Relaxed structures from a DFT study of anatase TiO2 (I41/amd) with Hf on 6.25% of the Ti sites (1.8×10²¹ cm⁻³); periodic array of neutral dopants, at the undoped r2SCAN lattice

They can include metastable forms, forms that only their symmetry keeps from distorting, and reference structures, such as a clean host or a free molecule. Many lattices were held, and may come from another functional.

A doped cell (HfTi15O32), relaxed in r2SCAN on the undoped crystal's lattice:
{"group": "I-4m2", "cell": {"a": 7.555, "c": 19.16}, "sites": [["Hf", "2b", 0, 0, 0.5], ["O", "4e", 0, 0, 0.1037], ["O", "4e", 0, 0, 0.3911], ["O", "4f", 0, 0.5, 0.1028], ["O", "4f", 0, 0.5, 0.6077], ["O", "8i", 0, 0.2499, 0.0211], ["O", "8i", 0, 0.25, 0.7305], ["O", "8i", 0, 0.2509, 0.229], ["O", "8i", 0, 0.2576, 0.5249], ["O", "16j", 0.2487, 0.2506, 0.1468], ["Ti", "2a", 0, 0, 0], ["Ti", "4f", 0, 0.5, 0.5012], ["Ti", "8h", 0.2483, 0.2517, 0.25], ["Ti", "8i", 0, 0.2502, 0.1247], ["Ti", "8i", 0, 0.2521, 0.6285]]}
